Calculated properties

We ran DFT-PBEsol on WIrO4 (space group Cmmm) and found that its heat of formation is -1.43 eV atom⁻¹.
When ZnTiF6 (space group Fm-3m, No. 225) is calculated with DFT-PBEsol, the average volume per atom is 14.6 Å³ per atom.
We ran AM05 on NbWIr2 (space group Pmmm, No. 47) and found that its D(E) averaged from about 0.2 eV below to about 0.2 eV above EF is 0.682 states/eV per atom and its avg. Fermi velocity vF is 5.904 10⁵ m/s.
When B2 NiAl (space group Pm-3m, No. 221) is calculated with DFT-HSE06 (remark: without LO-TO splitting), the highest Γ-point phonon frequency is 292 cm⁻¹.
When ZrGe2C3 (space group Imm2) is calculated with DFT-PBEsol, the theoretical minimum direct energy gap is 0.786 eV.
When Mg2AuZn3 (space group R-3m, No. 166) is calculated with DFT (LDA), the average volume per atom is 15.7 Å³ per atom.
When Rb2Au2HfS4 (space group C222, No. 21) is calculated with DFT-r2SCAN, the theoretical band gap is 1.34 eV.
When SrPd4Ag (space group F-43m) is calculated with DFT-HSE06, the theoretical band gap is 0.00 eV.
When laitakarite (Bi4Se3) (space group R-3m) (-4.5% uniaxial strain along [1-100], other dimensions held) is calculated with r²SCAN+D3(BJ), the mean nearest-neighbour (NN) spacing is 2.902 Å, the shortest bond length from Se to its first coordination sphere is 2.836 Å and the longest Se bond length in the first coordination shell is 3.064 Å.
We ran DFT-PBEsol on MgSc2Pd3 (space group P4/mmm, No. 123) and found that its lattice parameter along the a axis is 3.283 Å, its cell length c is 9.379 Å, its crystal density is 7.121 g/cm^3 and its mean nearest-neighbour (NN) spacing is 2.792 Å.
When Mg4TeSe3 (space group Pm-3m) (+1% biaxial strain in the (111) plane) is calculated with HISS, the theoretical minimum direct energy gap is 2.310 eV, the elastic strain energy is 1.814 meV per atom and the mean in-plane stress (negative in compression) is 1.310 GPa.
We ran evGW0@r²SCAN on ordered Cd0.25Zn0.75Se (space group R3m, No. 160) (-2.4% biaxial strain in the (11-20) plane) and found that its theoretical minimum direct energy gap is 2.133 eV. In experiments on Cd0.25Zn0.75Se (alloy, F-43m), the band gap is 2.46 eV (film, 15 K, photoluminescence).
We ran DFT-PBEsol on Ba2Ag2SeTeCl2 (space group P4mm) (remark: without LO-TO splitting) and found that its highest Γ-point phonon frequency is 219 cm⁻¹.
When H2InBr5 (space group P1, No. 1) is calculated with r²SCAN+D3(BJ), the minimum optical phonon frequency ω_min at the Γ point (imaginary modes negative) is 24.35 cm⁻¹.
When HfNiCuIn (space group F-43m, No. 216) (-3% biaxial strain in the (001) plane, other dimensions held) is calculated with DFT-r2SCAN, the minimum optical phonon frequency ω_min at the Γ point (imaginary modes negative) is 151.0 cm⁻¹.
We ran DFT-PBEsol on Na3TaS2Se2 (space group Fmm2) and found that its transverse wave speed cT in a polycrystalline solid is 1.460 km s⁻¹ and its Debye temperature ΘD from the average sound velocity is 169.2 K.